Computed values

Formula	Symmetry	Case	Method	Remark	Result	measured
In2GaAl2P5	Cm	-	PBE	-	volume 22.9 Å3/atom	-
rock-salt BaSe	-	+1.6% biaxial strain in the (001) plane	rev-vdW-DF2	-	frequency of the lowest Γ-point optical mode (negative values denote imaginary frequencies) 95.22 cm-1	-
Sc3Co2Si3	Cmcm, No. 63	at 10 GPa	PBEsol	-	density of electronic states g(E) within roughly 0.4 eV on either side of the Fermi level 0.643 states/eV per atom	-
Hf3Ti2O10	I4/mmm	on the lattice of Hf3Zr2O10	rSCAN	-	conduction-band effective mass 2.33 mₑ	-
CdHgSe2	P3m1, No. 156	-0.5% biaxial strain in the (0001) plane	Stillinger-Weber (force field)	-	volume 27.7 Å3/atom	-
In2SeS	P-3m1, No. 164	-	PET-MAD-S 1.6+D3(BJ) (machine-learned potential)	-	formation energy from the elements -0.71 eV/atom	-
TaNbSe5	Amm2, No. 38	at 1.5 GPa	PBEsol	-	volume 26.9 Å3/atom	-
Ac2ZnSn	Fm-3m, No. 225	-0.5% biaxial strain in the (001) plane	PBEsol	-	calculated energy gap 0.00 eV	-
Ru3Co4Ni	Amm2, No. 38	on the lattice of Fe3Co4Ni	PBEsol	-	net magnetization 0.54 μ_B/atom	-
hcp Cd	-	-	revTPSS	-	volume 21.0 Å3/atom	volume 21.59 Å³/atom (diffraction)
MoRuN2	Cmc2_1, No. 36	-	PBEsol	doubtful: it includes the strain energy of another functional's geometry	formation energy from the elements -0.13 eV/atom	-
W5Mo2	C2/m, No. 12	-2.4% biaxial strain in the (010) plane	MACE-MPA-0 (machine-learned potential)	-	E_strain 34.90 meV/atom; avg. in-plane stress (+ = tension) -15.47 GPa	-
rock-salt MgS	-	at 2.5 GPa	PBEsol	without LO-TO splitting	maximum zone-center phonon frequency (no LO-TO splitting) 280 cm-1	MgS (Fm-3m) at ambient pressure: highest zone-centre phonon 240 cm⁻¹ (infrared spectroscopy)
Pt2NiCuAl5	P3m1, No. 156	-1.5% uniaxial strain along [0001]	PBEsol	-	density of electronic states g(E) within roughly 0.2 eV on either side of the Fermi level 0.513 states/eV per atom; stress along the uniaxial loading direction (positive for tension) -0.276 GPa	-
SnS2	I-42d, No. 122	-1.5% biaxial strain in the (100) plane	LDA	-	calculated energy gap 1.41 eV	SnS2 (P-3m1): band gap 2.1 eV (n-type)
Al5P3As2	R3m, No. 160	-	PBE	-	calculated energy gap 1.30 eV	-
Co2Ni3Si10	I4/mmm	-4.5% biaxial strain in the (001) plane	GFN1-xTB (tight binding)	-	volume 14.7 Å3/atom	-
alpha-BiB3O6	C2, No. 5	+2.25% biaxial strain in the (100) plane, other dimensions held	HSE06	-	calculated smallest direct gap 5.611 eV	-
Mg2MnGa3	Cmcm, No. 63	-	PBE	-	formation energy from the elements -0.17 eV/atom	-
LiGaF4	R-3m, No. 166	-	PBE	doubtful	reciprocal of the direction-averaged inverse hole effective mass 3.140 mₑ	-
tetragonal ZnF2	-	+2.4% biaxial strain in the (001) plane, other dimensions held	PBE	-	nearest-neighbor distance averaged over all atoms 2.083 Å; shortest bond length from F to its first coordination sphere 2.083 Å; first-shell F bond distance (max.) 2.134 Å	-
SnSi3Ge4	P-4m2	-0.8% uniaxial strain along [001]	PBE	doubtful: the gap is so narrow that the bands may be inverted	conduction-band effective mass 0.29 mₑ	-
BiSbS2	P3m1, No. 156	+1.2% biaxial strain in the (0001) plane	PBE+D3(BJ)	-	calculated energy gap 0.00 eV	-
Cu2ClI	R-3m, No. 166	-	MACE-MPA-0 (machine-learned potential)	-	elastic stiffness coefficient c11 61.39 GPa; elastic stiffness coefficient c12 41.75 GPa; elastic stiffness coefficient c13 32.46 GPa; elastic stiffness coefficient c33 67.55 GPa; elastic stiffness coefficient c44 -0.67 GPa	-
Al6P5As	P3m1	-	PBE+D3	-	formation energy from the elements -0.65 eV/atom	-
Hf3ZrO8	P-4m2	+1.5% uniaxial strain along [100]	PBE	-	E_strain 1.572 meV/atom; stress along the uniaxial loading direction (positive for tension) 3.105 GPa	-
Pt4NiAl5	P3m1	-	SevenNet-l3i5 (machine-learned potential)	without LO-TO splitting	maximum zone-center phonon frequency (no LO-TO splitting) 326 cm-1	-
InGaSb2	P3m1, No. 156	+1% uniaxial strain along [1-100]	PET-MAD-S 1.6+D3(BJ) (machine-learned potential)	-	volume 31.6 Å3/atom	-
calcite-type GaBO3	-	+1.2% biaxial strain in the (0001) plane	HSE06@PBE	-	calculated smallest direct gap 5.811 eV	-
Ba2SnTiO6	P4/mmm, No. 123	-	PBEsol0	-	calculated smallest direct gap 4.147 eV	-
CsNiCrF6	Imma, No. 74	-	PBE+U	-	largest local spin magnetic moment μ_spin 2.900 μB	-
MoSSe	-	sheet, -1% biaxial strain in its plane	PET-OMAD-S (machine-learned potential)	without LO-TO splitting	maximum zone-center phonon frequency (no LO-TO splitting) 435 cm-1	-